Calculated properties

DFT (r2SCAN) predicts that Ba3Au2Zn [P4/mmm] has an average volume per atom of 32.5 Å³/atom. DFT (r2SCAN) predicts that TiO2 (titanium dioxide) [I4/mmm] has an average volume per atom of 11.9 Å³/atom. In experiments on TiO2 (P42/mnm), the volume is 10.41 Å³/atom (diffraction). DFT (r2SCAN) gives Ti4MnRh [P4/mmm] an average volume per atom of 15.0 Å³/atom. DFT (r2SCAN) predicts that Nb4SnGeC2 [P-6m2] has an average volume per atom of 15.1 Å³/atom. r2SCAN+rVV10 predicts that CrSe3 [P2_1/c] has an average volume per atom of 22.2 Å³/atom. DFT (r2SCAN) gives face-centered cubic rubidium an average volume per atom of 95.3 Å³/atom. In the lab, Rb (Im-3m) shows a volume of 88.70 Å³/atom (90 K, diffraction). r2SCAN+rVV10 predicts that U3NbSb5 [P6_3/mcm] has an average volume per atom of 25.2 Å³/atom. r2SCAN+rVV10 gives Cs2Ce2SnSe6 [C2/m] an average volume per atom of 35.9 Å³/atom. DFT (r2SCAN) gives AgPtSbO6 [P-31c] an average volume per atom of 12.1 Å³/atom. r2SCAN+U gives NaLiMoF6 [C2/c] an average volume per atom of 12.8 Å³/atom. DFT (r2SCAN) gives Fr2SrNb2O7 [C2/m] an average volume per atom of 17.1 Å³/atom. DFT (r2SCAN) gives K3CuF6 [P21/c] an average volume per atom of 16.0 Å³/atom.